We ran PBE0 on thenardite-type Cd2SiO4 and found that its rigidity modulus μ of the isotropic aggregate is 45.0 GPa, its isotropic Young's modulus is 120 GPa, its polycrystalline Poisson's ratio ν is 0.338, its elastic tensor component C11 is 180 GPa, its elastic tensor component C12 is 60.1 GPa and its elastic tensor component C13 is 136 GPa.

When stibnite Sb2S3 in Pnma is calculated with PET-MAD, harmonic, on a structure that the potential relaxed and DFT didn't (remark: without LO-TO splitting), the highest Γ-point phonon frequency is 335 cm⁻¹.

When Bi2CdS4 in C2/m is calculated with r2SCAN+D3, the cell length a is 13.025 Å, the b lattice parameter is 3.972 Å, the unit-cell parameter c is 14.686 Å and the lattice angle β is 116.27 °. Measurements on it find a = 13.12, b = 3.986, c = 14.623 Å (single crystal, 296.2 K, single-crystal X-ray diffraction, on the paper's own axes).

When olivine-type Tm2ZnS4 is calculated with DFT (PBE) (remark: 4f levels left out), the theoretical band gap is 2.39 eV. In experiments on Tm2ZnS4 (Pnma), the band gap is 3.6 eV (olivine type).

When Cs2Ba3(P2O7)2 in P2_12_12_1 is calculated with hybrid DFT (HSE06), the theoretical band gap is 6.50 eV.

When Sr5Nb4O15 in P-3c1 is calculated with PBE0, the εs is 80.7. Experiment gives it a static permittivity of 45.2 (powder, microwave dielectric resonator).

When AgCd2GaS4 in Pmn2_1 is calculated with AM05, the atomic volume is 23.0 Å³/atom. In the lab, it shows a volume of 23.30 Å³/atom (293 K, diffraction).

When Sm4GaSbS9 in Aea2 is calculated with rVV10, the cell length a is 13.827 Å, the b lattice parameter is 14.187 Å and the unit-cell parameter c is 14.373 Å. In the lab, it shows a = 13.64, b = 13.983, c = 14.166 Å (293 K, diffraction, on the paper's own axes).

When wurtzite CdS is calculated with optB88-vdW, the compression modulus is 56 GPa. In the lab, it shows a bulk modulus of 61.5 GPa.

We ran r2SCAN+rVV10 on Li2GeO3 in Cmc2_1 and found that its rigidity modulus μ of the isotropic aggregate is 44.7 GPa, its isotropic Young's modulus is 113 GPa, its polycrystalline Poisson's ratio ν is 0.261, its elastic tensor component C11 is 137 GPa, its elastic tensor component C12 is 50.6 GPa and its elastic tensor component C13 is 52.4 GPa.

When rock-salt AgBr is calculated with PBE+D3, the highest vibrational frequency at Γ including longitudinal-transverse optical splitting is 127 cm⁻¹ and the zone-centre longitudinal optic mode frequency is 127 cm⁻¹. Experiment gives AgBr (Fm-3m) a zone-centre LO phonon of 139 cm⁻¹ (low-temperature value where available).

When Sc5Si3 in P6_3/mcm is calculated with r2SCANh, the cell length a is 7.880 Å and the unit-cell parameter c is 5.827 Å. In the lab, it shows a = 7.861, c = 5.812 Å (cell quoted from ICSD entry 23932).

When Cd3As2 in I4_1/acd is calculated with r2SCANh, the cell length a is 12.787 Å and the unit-cell parameter c is 25.298 Å. Experimentally, it has a = 12.67, c = 25.48 Å (α, body-centered tetragonal, single crystal, X-ray Weissenberg photographs).

When CuFeSe2 in P-42m is calculated with revTPSS, the spin magnetic moment of Fe is 2.83 Bohr magnetons.

When C15 HfV2 in Fd-3m is calculated with BEEF-vdW, the cell length a is 7.326 Å. In experiments on it, a = 7.397 Å (MgCu2 type).

When B20 PdGa is calculated with HSEsol, the cell length a is 4.861 Å. When it is measured, a = 4.897 Å (295 K, Guinier powder X-ray diffraction).

We ran HSEsol on rock-salt TiC in Fm-3m and found that its E_f is -1.04 eV per atom. When it is measured, the formation enthalpy is -184.5 kJ/mol (298 K).

We ran r2SCAN0 on C15 TaV2 and found that its cell length a is 7.166 Å. In experiments on it, a = 7.16 Å (diffraction).

We ran HSEsol on titanite-type CaSi2O5 and found that its compression modulus is 186 GPa. When it is measured, the bulk modulus is 178.2 GPa (titanite A2/a, isothermal, A2/a phase stable above about 0.2 GPa, K' fixed at 4, high-pressure X-ray diffraction).

When tetragonal BiOI is calculated with hybrid DFT (HSE06), the cell length a is 3.985 Å and the unit-cell parameter c is 10.047 Å. Measurements on BiOI (P4/nmm) find a = 4.018, c = 9.168 Å (tetragonal).

We ran SCAN on T′-Nd2CuO4 (remark: without LO-TO splitting) and found that its highest Γ-point phonon frequency is 513 cm⁻¹. Experiment gives it a highest zone-centre phonon of 510 cm⁻¹ (single crystal, 300 K, infrared reflectance).

We ran r2SCAN+rVV10 on 1T-TiTe2 and found that its net spin moment is 0.00 μB per atom.

We ran vdW-DF3-opt2, Reuss's bound, as under hydrostatic pressure on mullite-type BiMn2O5 and found that its compression modulus is 146 GPa. In experiments on BiMn2O5 (Pbam), the bulk modulus is 138 GPa (synchrotron powder XRD in diamond anvil cell).

We ran hybrid DFT (HSE06) on BiCu3O2(SeO3)2Cl in Pmmn (on the r2SCAN+U+rVV10 structure) (remark: on the structure from r²SCAN+U+rVV10, of the electrons alone, at long wavelengths) and found that its refraction index is 2.00 and its birefringence δ is 0.0876.